{"compound": "antiferroelectric orthorhombic lead hafnate", "method": "PBE", "volume per atom [Å3/atom]": 14.3, "measured": "volume 14.12 Å³/atom (diffraction)"}
{"compound": "CdHgS2", "space_group": "P3m1", "system": "biaxial ε_∥ = -1.2%, (10-10) plane", "method": "PET-OMAD-S (machine-learned potential)", "volume per atom [Å3/atom]": 24.8}